## ZnAl3C3 in R3m, Cd substituting for Zn, 25% Cd
DFT (r2SCAN) results
remark: doubtful
near-Fermi-level density of states (DOS, window half-width ≈ 0.4 eV): 0.390 states/eV per atom

## Sn₃Ge₅ in Amm2, orthorhombic, neutral Cu interstitial (Cuᵢ), 32-atom cell, Ge-rich
MACE-MPA-0 (machine-learned potential) results
energy of formation: 1.0 eV

## Zn₃Sc in P6₃/mmc, hexagonal, (0001) face, 4.3 Å film
DFT (PBEsol) results
specific surface energy: 1.3 J/m2

## NbS2 in R-3m, sheet, 1 layer
DFT-LDA results
workfunction: 5.6 eV

## W₂TiCN₂ in P-6m2, hexagonal, Mn on the W site (Mn_W), 1 in 8
rev-vdW-DF2 results
remark: doubtful
near-Fermi-level density of states (DOS, window half-width ≈ 0.4 eV): 0.334 states/eV per atom

## Ga₂AlSe₂S, free-standing 2D crystal
PET-OMat-S (machine-learned potential) results
heat of formation: -0.7 eV atom⁻¹

## In₂Sc₂YN₅ in I4mm, tetragonal, (110) face, 7.0 Å film
DFT (PBE) results
average distance from each atom to its closest neighbor: 2.248 angstrom
extent of the slab's atomic coordinates along the surface normal: 4.835 angstrom
shortest nearest-neighbor distance: 2.165 angstrom

## Cd₃Sc in P6₃/mmc, hexagonal, (0001) face, 12.0 Å film
rev-vdW-DF2 results
remark: doubtful: it includes the strain energy of another functional's geometry
specific surface energy: 0.9 J/m2

## beta-quartz-type beryllium fluoride
SevenNet-l3i5+D3(BJ) (machine-learned potential) results
mean atomic volume: 12 Å³ per atom
measured: volume 12.43 Å³/atom (diffraction)

## PbSr in Cmcm, orthorhombic
PET-MAD-S 1.6 (machine-learned potential) results
mean atomic volume: 37 Å³ per atom
measured: volume 35.66 Å³/atom (diffraction)

## orthorhombic silver aluminate, (010) face, 10.3 Å film
DFT (PBE) results
CBM depth below vacuum: 5.0 eV

## galena (lead(II) sulfide)
DFT (PBEsol) results
cell parameter a: 5.894 angstrom
mass per unit volume: 7.763 g/cm3
average distance from each atom to its closest neighbor: 2.947 angstrom
shortest nearest-neighbor distance: 2.947 angstrom
measured: a = 5.936 Å (galena), density 7.5 g/cm³ (cubic)

## NiAs-type NiBi, (10-10) face, 3.6 Å film
DFT (PBE) results
workfunction: 4.5 eV

## lithium antimonide (Li₃Sb) in Fm-3m, cubic
DFT (PBE) results
calculated bandgap: 0.7 eV
measured: band gap 1.25 eV (β)

## SnGeN2 in Ima2, (010) surface, 3.8 Å film
DFT (PBEsol) results
VBM depth below vacuum: 5.0 eV

## Al₂Ru₄NbTi in R-3m, rhombohedral
DFT-LDA results
remark: doubtful
near-Fermi-level density of states (DOS, window half-width ≈ 0.4 eV): 0.447 states/eV per atom

## In₂SeS in P6₃mc, hexagonal, free-standing 2D crystal, 2 layers
HSE06@PBE results
remark: doubtful
VBM depth below vacuum: 6.5 eV

## magnesium oxide (MgO), film, in (001) orientation,, about 10 Å thick, with Cu for the outermost Mg
DFT (PBEsol) results
average distance from each atom to its closest neighbor: 2.106 angstrom
thickness between the outermost atoms: 8.568 angstrom
shortest interatomic distance between a substituted site and the remainder of the film: 2.109 angstrom

## CoAl in P63/mmc, (10-10) surface, 4.6 Å film
DFT (PBE) results
remark: doubtful: the cells may differ in a second way, such as a distortion that only some of them made, so their differences needn't come from the stated change
net magnetization: 0.3 μB/atom

## Li2TaNbO6 in R-3
DFT (PBE) results
directionally averaged hole effective mass (harmonic mean): 1.881 m_e
GH: 98.74 GPa
polycrystalline Young's modulus (Hill): 240.7 GPa
C11: 263.9 GPa
C12: 49.29 GPa

## AlB3N4 in P63mc
DFT (r2SCAN) results
ΔH_mix relative to AlN (P63mc) and BN (P63mc): 224.7 meV per atom

## InGaSSe in R3m, sheet, 3 layers
PBE+D3(BJ) results
energy of cleavage: 0.3 J/m2

## cobalt disilicide (CoSi₂), film, in (111) orientation,, about 9 Å thick, with Cu for the outermost Si
DFT (PBEsol) results
near-Fermi-level density of states (DOS, window half-width ≈ 0.2 eV): 0.366 states/eV per atom

## Pb₂Li₇ in Cmmm, orthorhombic, neutral Li on the Pb site (Li_Pb) (next to 13 Li and 1 Pb), 36-atom cell
r²SCAN+rVV10 results
near-Fermi-level density of states (DOS, window half-width ≈ 0.4 eV): 0.211 states/eV per atom

## InPbLi₂ in P4/mmm, tetragonal
DFT (PBE) results
near-Fermi-level density of states (DOS, window half-width ≈ 0.4 eV): 0.335 states/eV per atom

## ZrHfSe₄ in C2/m, monoclinic, free-standing 2D crystal, 1 layer
PBE+D3(BJ) results
CBM depth below vacuum: 5.1 eV

## indium phosphide (InP), film, in (10-10) orientation,, about 10 Å thick, with Sb for the outermost P
DFT (PBEsol) results
calculated bandgap: 0.0 eV

## ZrTe2 in P-3m1
PBE+D3(BJ) results
cell parameter a: 3.875 angstrom
unit-cell parameter c: 6.539 angstrom
measured: a = 3.95, c = 6.63 Å (octahedral coordination)

## Fe3Ni2, (0001) film, about 8 Å thick ({111} on the underlying cubic axes)
DFT (PBE) results
net magnetization: 2.0 μB/atom

## VMoW₂S₈ in Pmm2, orthorhombic, neutral S on the W site (S_W) (site 1 of 2), 24-atom cell, from the pure elements
PET-OMat-S (machine-learned potential) results
remark: doubtful: it includes the strain energy of another functional's geometry
energy of formation: 5.9 eV

## TiRbPBr₂ in P-6m2, hexagonal, (11-20) face, 6.3 Å film
DFT (PBEsol) results
CBM depth below vacuum: 3.3 eV

## norsethite MgBaC₂O₆ in R-3m, rhombohedral, (11-20) face, 10.1 Å film
DFT-LDA results
remark: doubtful: it includes the strain energy of another functional's geometry
specific surface energy: 1.0 J/m2